With DFT-PBE, we obtain for C2CrLiO6 [R32] (remark: doubtful) a conduction-band effective mass of 5.21 mₑ.
Calculations on ordered Mg0.5Zn0.5O [P3m1] (under biaxial strain of +2% in the (0001) plane) with WC yield a total energy per atom referenced to zero strain of 3.604 meV per atom and a mean in-plane stress σ∥ (positive = tensile) of 1.100 GPa.
With r2SCAN+D3(BJ)-ATM, we obtain for C2SiZr [P3m1] (under biaxial strain of +0.8% in the (0001) plane) (remark: doubtful) an average electronic part of the relative permittivity of 12.58 and a zero-frequency electronic refractive index (directional average) of 3.547.
Calculations on ReTaAs3 (rhenium tantalum arsenide) [Cm] (under biaxial strain of +2% in the (100) plane) with DFT-PBEsol yield a lattice parameter a of 13.37 angstrom, a lattice constant b of 3.344 angstrom, a c-axis lattice parameter of 9.791 angstrom, a ρ_calc of 11.03 g cm⁻³, an average nearest-neighbor distance of 2.538 angstrom and a minimum first-shell distance around Ta of 2.543 angstrom.
With DFT-PBEsol, we obtain for Sr2HfFeO6 (strontium hafnium iron oxide) [Fm-3m] (under biaxial strain of +0.8% in the (001) plane) (remark: doubtful) an atomic volume of 12.1 Å³/atom.
Calculations on BaSrHf2O6 (barium strontium hafnium oxide) [Pmm2] with DFT-PBE yield an atomic volume of 14.6 Å³/atom.
Calculations on KLaPdO3 (potassium lanthanum palladium oxide) [C2/m] (under biaxial strain of -1.6% in the (010) plane) with DFT-PBE (remark: doubtful: the gap is so narrow that the bands may be inverted) yield a conduction-band effective mass of 0.45 mₑ.
With PET-MAD-S 1.6 (machine-learned potential), we obtain for K2PdAgF6 [Fm-3m] an atomic volume of 15.8 Å³/atom.
Calculations on SrMg2Al2 [Cm] with PET-OMat-S (machine-learned potential) (remark: without LO-TO splitting) yield a highest phonon wavenumber at q = 0 (without LO–TO splitting) of 333 1/cm.
Calculations on a two-dimensional crystal of Bi2S3 (bismuth sulfide) (biaxial in-plane strain ε = -1%) with DFT (r2SCAN) yield a total energy per atom referenced to zero strain of 1.019 meV per atom and a mean in-plane 2D stress (positive = tensile) of -0.459 N/m.
Calculations on alpha-W with DFT (LDA) yield an elastic tensor component C44 of 152.0 GPa, a νH of 0.296, a longitudinal sound speed in the polycrystalline material of 5.320 km/s, a transverse elastic wave velocity in the polycrystal of 2.862 km/s and an elastic Debye temperature θD of 381.7 K. Experiment gives it a C44 of 151 GPa (bcc, single crystal, 298 K), a Poisson's ratio of 0.28 (bulk), a longitudinal speed of sound of 5.15 km/s, a transverse speed of sound of 2870 m/s (bcc) and a Debye temperature of 310 K (3-layer polytype, calorimetric, fitted where Cm = half of 3R).
Calculations on a sheet of MoSe2 (+2% biaxial strain in its plane) with DFT (LDA) yield a conduction band minimum below the vacuum level of 4.25 eV.
Calculations on ScInAl2O6 (scandium indium aluminum oxide) [R32] (R32 configuration, 100% heteroatomic pairs) with MACE-MPA-0 (machine-learned potential) yield a bulk modulus K of 190 GPa.
With DFT-PBEsol, we obtain for calcio-olivine (Ca2O4Si) (under biaxial strain of -2% in the (100) plane) a hole eff. mass (directional harmonic avg.) of 3.362 mₑ, a total energy per atom referenced to zero strain of 6.253 meV per atom and a mean in-plane stress σ∥ (positive = tensile) of -3.492 GPa.
With DFT-PBE, we obtain for TaSi5Ge6 [C2] (remark: doubtful: it includes the strain energy of another functional's geometry) a ΔEf of 0.30 eV atom⁻¹.
Calculations on NaBSe2 [Amm2] with DFT-PBE yield a ΔEf of -0.41 eV atom⁻¹.
Calculations on Cd2Se2SnTe [P-3m1] with RPBE yield an electronic DOS in a window of about ±0.2 eV centered on the Fermi energy of 0.120 states/eV per atom.
Calculations on CdIn2HfO6 [P-6m2] with MACE-MPA-0 (machine-learned potential) yield a lowest zone-centre optic mode frequency (negative when imaginary) of -170.3 1/cm.
Calculations on Ta2Si (tantalum silicide) [I4/mcm] (under biaxial strain of +1% in the (100) plane) with MACE-MPA-0 (machine-learned potential) yield a lowest zone-centre optic mode frequency (negative when imaginary) of 86.34 1/cm.
With DFT-PBEsol, we obtain for the La-Zr-Co-Au compound LaZrCoAu [Amm2] a lattice parameter a of 4.407 angstrom, a lattice constant b of 3.698 angstrom, a c-axis lattice parameter of 10.09 angstrom, a ρ_calc of 9.811 g cm⁻³ and an average nearest-neighbor distance of 2.614 angstrom.
Calculations on Ge2NbSb [R3m] (using the VGe2Sb cell parameters) with DFT-PBEsol yield an electronic DOS in a window of about ±0.2 eV centered on the Fermi energy of 0.489 states/eV per atom and a mean magnitude of the group velocity on the Fermi surface of 3.785 10⁵ m/s.
Calculations on BaSrTi2O6 (barium strontium titanium oxide) [Pmm2] with DFT (LDA) yield an atomic volume of 11.9 Å³/atom.
Calculations on Al2As2In3Sb3 [R3m] (under biaxial strain of +2% in the (0001) plane) with DFT (LDA) yield a theoretical E_gap of 0.00 eV.
With DFT-PBE, we obtain for ordered Al0.5Ga0.5Bi [P4/mmm] a lowest zone-centre optic mode frequency (negative when imaginary) of -49.58 1/cm.
Calculations on wurtzite InSb (under biaxial strain of -1.5% in the (0001) plane) with PET-OMAD-S+D3(BJ) (machine-learned potential) (remark: without LO-TO splitting) yield a highest phonon wavenumber at q = 0 (without LO–TO splitting) of 187 1/cm. Experimentally, unstrained InSb (zinc blende, F-43m) has a highest zone-centre phonon of 180 cm⁻¹ (Raman spectroscopy).
Calculations on Mg3SSeTe [P3m1] (under 0.5 GPa pressure) with DFT-PBE yield a lattice parameter a of 4.260 angstrom, a c-axis lattice parameter of 10.51 angstrom, a ρ_calc of 3.131 g cm⁻³, an average nearest-neighbor distance of 2.558 angstrom, a minimum first-shell distance around Te of 2.722 angstrom and a first-shell Te bond distance (max.) of 2.793 angstrom.
Calculations on AgCu7O4 [P2/m] with DFT (r2SCAN) yield a ρ_calc of 6.341 g cm⁻³, an average nearest-neighbor distance of 1.864 angstrom, a lattice parameter a of 4.343 angstrom, a lattice constant b of 5.823 angstrom and a mean Ag-site bond distance (CN = 2) of 2.170 angstrom.
With WC, we obtain for wurtzite BP [P63mc] an elastic tensor component C33 of 464.6 GPa and an elastic tensor component C44 of 134.0 GPa.
With DFT-PBE, we obtain for alpha-MnTe [P63/mmc] (-4.5% uniaxial strain along [0001]) a lattice parameter a of 4.157 angstrom, a c-axis lattice parameter of 6.156 angstrom, a ρ_calc of 6.580 g cm⁻³, an average nearest-neighbor distance of 2.851 angstrom, a minimum first-shell distance around Mn of 2.851 angstrom and a first-shell Mn bond distance (max.) of 3.078 angstrom. When unstrained MnTe (hexagonal, P63/mmc) is measured, the density is 6 g/cm³ (298 K). When unstrained MnTe (α, NiAs type, P63/mmc) is measured, a = 4.13, c = 6.672 Å (175 K).
With SevenNet-l3i5+D3(BJ) (machine-learned potential), we obtain for Ba3HfTi2O9 (barium hafnium titanium oxide) [P4mm] (remark: doubtful; without LO-TO splitting) a highest phonon wavenumber at q = 0 (without LO–TO splitting) of 685 1/cm.
Calculations on Sc4In3N7 (scandium indium nitride) [R-3m] (R-3m configuration, 43% heteroatomic pairs) with DFT-PBE yield an energy difference ΔE with respect to the R-3m arrangement having 14% dissimilar-atom pairs of 18.93 meV per atom.
Calculations on the Pt-Au-Sn compound PtAuSn2 [P-3m1] with DFT-PBE yield a lowest zone-centre optic mode frequency (negative when imaginary) of 50.94 1/cm.